First-principles data

Compound; Space group; experimental value; Method; V/N [Å3/atom]
Ga2PAs; P3m1; -; DFT (LDA); 20.9
orthorhombic ordered PbS0.5Se0.5; #59; -; PET-OMat-S (machine-learned potential); 28.5
TaVO5; Pmn21; TaVO5 (Pnma): volume 16.19 Å³/atom (diffraction); CHGNet 0.3.0 (machine-learned potential); 13.4
tetragonal PdSe; #131; PdSe (P42/mbc): volume 19.50 Å³/atom (153 K, diffraction); MACE-MPA-0 (machine-learned potential); 22.5
monoclinic ordered GaAl0.5In0.5O3; #8; -; MACE-MPA-0 (machine-learned potential); 11.6
monoclinic Ga5AlSb6; #6; -; DFT (LDA); 27.9
tetragonal ordered PbS0.8Se0.2; #139; -; DFT (LDA); 25.6
monoclinic ordered BiSbS1.5Te0.25Se1.25; #6; -; PBE+D3(BJ); 26.3
trigonal ordered Ga0.5Al1.5BN3; #157; -; DFT-PBE; 9.1
rock-salt NaBr; Fm-3m; volume 26.64 Å³/atom (diffraction); PET-MAD-S 1.6 (machine-learned potential); 26.3
zinc-blende InSb; F-43m; volume 34.12 Å³/atom (diffraction); MACE-MPA-0+D3(BJ) (machine-learned potential); 34.8
monoclinic Sc2TiSiO7; #8; -; rigid-ion Morse (force field); 12.5